MgFeCr4O8 in Cm, at 600 K by r2SCAN+U -> phonon frequency at 50% of cumulative κ_lat (grain size 100 nm) 94 cm⁻¹, phonon frequency at 90% of cumulative κ_lat (grain size 100 nm) 325 cm⁻¹
monoclinic Sr2ScNbO6 in P21/c, monoclinic, conduction electrons by r2SCAN with spin–orbit coupling -> thermopower S with 1e+18 carriers/cm³ at 600 K -726 μV/K, thermopower S with 1e+19 carriers/cm³ at 600 K -528 μV/K, thermopower S with 1e+20 carriers/cm³ at 600 K -334 μV/K, thermopower S with 1e+21 carriers/cm³ at 600 K -152 μV/K
hexagonal EuCuSb in P63/mmc, hexagonal by r2SCAN meta-GGA -> net spin moment 2.34 μB/atom [measured: saturation moment per atom 2.167 μB (hexagonal ABC-type layered, single crystal, 2 K, magnetisation)]
orthorhombic Sc2W3O12, conduction electrons by HSE06 hybrid DFT -> thermopower S with 1e+18 carriers/cm³ at 600 K -687 μV/K, thermopower S with 1e+19 carriers/cm³ at 600 K -489 μV/K, thermopower S with 1e+20 carriers/cm³ at 600 K -292 μV/K, thermopower S with 1e+21 carriers/cm³ at 600 K -110 μV/K